DFT results

[MACE-MPA-0+D3(BJ) (machine-learned potential)] Sr2HfTiO6 (space group P4/mmm): volume = 13.0 Å³/atom
[EAM (force field)] CoAgCuAl (space group I-4m2), +2% biaxial strain in the (001) plane: volume = 14.6 Å³/atom
[DFT (LDA)] In5Ga3Se6S2 (space group P3m1): mean electron effective mass = 0.07 m_e
[DFT-PBEsol] K2PdBr4 (space group P4/mmm) (remark: without LO-TO splitting): highest zone-center phonon frequency = 258 cm-1; vs lab value: highest zone-centre phonon 254 cm⁻¹ (powder, far-infrared spectrum)
[DFT-PBE] ScCu4In3O8 (space group C2/m), -1.6% biaxial strain in the (001) plane: lattice constant a = 11.64 Å, lattice constant b = 3.264 Å, lattice constant c = 11.67 Å, density = 5.834 g/cm³, mean distance to the nearest neighbour = 1.926 Å, shortest distance from Sc to its first shell of neighbours = 2.130 Å
[DFT-PBEsol] TaWCo6 (space group P4/mmm): density of states within about 0.2 eV of the Fermi level = 0.976 states/eV per atom, largest spin moment on one atom = 0.000 μB
[PBE+D3(BJ)] PtS2 (space group P-3m1), +1.6% uniaxial strain along [1-100], other dimensions held: lowest optical phonon at the zone centre (negative if imaginary) = 286.9 cm⁻¹
[PBE+D3(BJ)] Al4TeSe2S (space group P3m1): formation energy = -0.59 eV/atom